## RbCaInP2 (P-4m2, no. 115)
MACE-MPA-0 (machine-learned potential) results
lowest zone-centre optic mode frequency (negative when imaginary): 30.79 1/cm

## MnPO4 (Cmcm), +2% biaxial strain in the (001) plane
r2SCAN meta-GGA results
average DOS within approximately ±0.4 eV of the Fermi level: 0.077 states/eV per atom
degree of spin polarisation around EF: 100 %
maximum spin magnetic moment on a single atom: 3.767 μ_B

## In2PSb (R3m)
MACE-MPA-0 (machine-learned potential) results
C44: 15.98 GPa

## GePb3C3Sn (Pmm2)
r2SCAN meta-GGA results
cell volume per atom: 20.7 Å3/atom

## delta-AuSn (P63/mmc), +2% uniaxial strain along [1-100]
DFT (PBE) results
avg. transverse strain εT: -0.897 %

## GeSc2Se2Te2 (I-4m2, no. 119), pressurized to 3 GPa
MACE-MPA-0 (machine-learned potential) results
cell volume per atom: 25.4 Å3/atom

## Mg4As2O9 (P-3, no. 147), pressurized to 8 GPa
DFT (PBE) results
calculated E_gap: 1.80 eV

## Ag5PS4Cl2 (Amm2, no. 38), uniaxially strained by +2% along [001]
DFT (PBEsol) results
cell volume per atom: 20.6 Å3/atom
experiment: unstrained Ag5PS4Cl2 (Amm2): volume = 21.53 Å³/atom (diffraction)

## Mn2Fe2PtNi5 (P4mm, no. 99), uniaxially strained by -0.5% along [001]
DFT (PBE) results
avg. transverse strain εT: 0.222 %

## Pb2SnTiO6 (P4/mmm, no. 123)
WC results
calculated minimum direct energy gap: 1.824 eV

## hexagonal La2O3 (P-3m1, no. 164)
DFT (PBEsol) results
calculated minimum direct energy gap: 3.868 eV
experiment: La2O3 (C-form, Ia-3): optical gap = 5.6 eV (film, onset of strong absorption, UV absorption edge)

## Al2Ti (Fm-3m)
DFT (PBEsol) results
remark: without LO-TO splitting
highest Γ-point phonon frequency: 326 1/cm

## NaFeAsO4 (Pnma, no. 62)
DFT (PBE) results
remark: not the ground state
maximum spin magnetic moment on a single atom: 3.344 μ_B

## YSc4GaN6 (Cm, no. 8)
r2SCAN meta-GGA results
formation energy per atom: -1.76 eV atom⁻¹

## FeCu3 (P4/mmm, no. 123)
DFT (PBE) results
average DOS within approximately ±0.2 eV of the Fermi level: 0.611 states/eV per atom
mean Fermi speed: 4.440 10⁵ m/s
degree of spin polarisation around EF: -50.79 %
maximum spin magnetic moment on a single atom: 2.659 μ_B

## LaAlNb2O8 (C2, no. 5)
DFT-LDA results
average electron effective mass: 0.99 m_0

## SnAsBr (P3m1, no. 156)
r2SCAN+rVV10 results
calculated minimum direct energy gap: 1.136 eV

## Na2O (Pn-3m, no. 224)
DFT (PBEsol) results
crystallographic density Dx: 1.641 g/cm3
average distance from each atom to its closest neighbor: 2.168 angstrom
a-axis lattice constant: 5.006 angstrom
average Na-site bond length (2 nearest neighbors): 2.168 angstrom
experiment: Na2O (Fm-3m): density = 2.39 g/cm³ (298 K)

## HfTiNi6 (P-6m2, no. 187)
DFT (PBEsol) results
formation energy per atom: -0.51 eV atom⁻¹

## perovskite LaScO3
r2SCAN+rVV10 results
remark: doubtful: it includes the strain energy of another functional's geometry
formation energy per atom: -3.95 eV atom⁻¹

## Eu6FeNiTl (Immm, no. 71)
PBE+U results
total magnetic moment per atom: 4.75 μB/atom

## W3ReFe8 (P3m1, no. 156)
r2SCAN meta-GGA results
total magnetic moment per atom: 1.61 μB/atom

## IrAu3N (Pm-3m, no. 221), lattice fixed to that of IrCu3N
DFT (PBEsol) results
average DOS within approximately ±0.2 eV of the Fermi level: 0.379 states/eV per atom

## beta-SnSe (Cmcm, no. 63)
rev-vdW-DF2 results
a-axis lattice constant: 4.261 angstrom
lattice parameter b: 11.78 angstrom
unit cell dimension c: 4.279 angstrom
crystallographic density Dx: 6.114 g/cm3
average distance from each atom to its closest neighbor: 2.742 angstrom
shortest bond length from Se to its first coordination sphere: 2.742 angstrom
experiment: SnSe (orthorhombic, Pnma): density = 6.18 g/cm³